Calculated properties

Formula; Space group; Case; lab value; Functional; Remark; Theoretical bandgap [eV]
ordered W0.4Mo0.6S1.2Se0.8; No. 8; free-standing 2D crystal, 2 layers; -; HSE06+D3(BJ); -; 1.71
MgHg2SSe2; No. 36; -; -; HSE12; -; 1.53
HgSbP; P3m1; (11-20) surface, 3.8 Å film; -; HSE06; -; 1.04
K2NaIrBr6; No. 12; -; -; LDA; -; 1.58
SrSnS2; No. 11; (0 1 0) face, 10.4 Å film; -; GGA-PBEsol; -; 0.56
AgCuF6; No. 148; -; -; HSE06; -; 2.40
BaLa4; No. 139; (1 0 1) face, 7.3 Å film; -; HSEsol; -; 0.00
Ti4Ru3; No. 148; -; -; GAM; -; 0.00
Y5PtSe4; No. 139; -; -; HSE06; -; 0.00
Ti2Ru3Ni2Al3; No. 12; (1 1 0) face, 8.0 Å film; -; HSE06; -; 0.00
In2AlF6; C2/m; (010) surface, 3.6 Å film; -; r²SCAN; -; 0.00
Sn2TaSe6; No. 148; -; -; SCAN+rVV10; -; 0.00
Ta2Nb2Ru; No. 139; (0 0 1) face, 16.3 Å film; -; HSE06; -; 0.00
Ga2PBi; No. 122; (1 1 0) face, 4.2 Å film; -; HISS; -; 2.07
SrRhCoSi2; No. 119; (1 0 0) face, 8.0 Å film; -; HSE06; -; 0.00
Bi2In2Ga2Se9; C2/m; -; -; mTASK; doubtful: the cell's symmetry or starting geometry may have kept it from a lower structure; 0.76
ordered MgSe0.25Te0.75; No. 160; -; -; GGA-PBEsol; -; 1.88
ThRuSi3; No. 107; (1 0 0) face, 6.3 Å film; -; MS1; -; 0.00
TaPt; No. 123; (1 0 1) face, 13.8 Å film; bulk TaPt (phase not stated): band gap 0 eV (a metal, no gap); MGGAC; -; 0.00
MgMnSi; No. 129; (1 0 0) face, 7.6 Å film; -; HSE06; -; 0.00
MgPd5Ag4; No. 123; (1 1 0) face, 4.5 Å film; -; HSE06; -; 0.00
ZrTiTaGe2; No. 65; -; -; HSE06; -; 0.00
MAX-phase Mo2GaC; -; (10-10) face, 10.5 Å film; bulk Mo2GaC (P63/mmc): band gap 0 eV (a metal, no gap); r²SCAN; -; 0.00
Y2Ni6B; Fm-3m; (111) surface, 8.9 Å film; -; GGA-PBEsol; -; 0.00